According to MACE-MPA-0 (machine-learned potential), CsNaZn2P2 (space group P4mm) has a volume of 25 Å³ per atom.

According to PET-OMat-S (machine-learned potential), NiAgCu12Ge2 (space group Imm2) ((001) plane strained biaxially by -3.6%) has a volume of 12 Å³ per atom.

According to DFT-r2SCAN, Hf6InGaN (space group P3m1) has a volume of 19 Å³ per atom.

According to MACE-MPA-0 (machine-learned potential), FePdS2 (space group P-6m2) (under uniaxial strain of -1% in the [0001] direction) has a volume of 15 Å³ per atom.

At the DFT-PBEsol level, V8CrMo3 (space group C2/m) ((100) plane strained biaxially by +1.5%) shows a volume of 14 Å³ per atom.

According to PET-OMat-S (machine-learned potential), Si3Ta2C2N3 (space group R3m) (pressure: 16 GPa) has a volume of 9 Å³ per atom.

According to DFT-PBEsol, CoIrSi4 (space group P4/mmm) has a volume of 14 Å³ per atom.

According to DFT-PBEsol, bromide of Millon's base (space group P6_3/mmc) has a volume of 27 Å³ per atom.

At the r2SCAN+D3(BJ) level, C12H14Cl2N2O8 (space group P-1) (at 4.5 GPa) shows a volume of 8 Å³ per atom. When C12H14Cl2N2O8 (P-1) at ambient pressure is measured, the volume is 10.17 Å³/atom (120 K, diffraction).

At the MACE-MPA-0 (machine-learned potential) level, NiAu5In2 (space group Pmm2) shows a volume of 18 Å³ per atom.

At the vdW-DF-cx level, LuIn2BiTe4 (space group P2/m) shows a volume of 33 Å³ per atom.

At the r2SCAN+D3(BJ) level, thiophosphoryl fluoride (space group Pmn2_1) (pressure: 8 GPa) shows a volume of 13 Å³ per atom.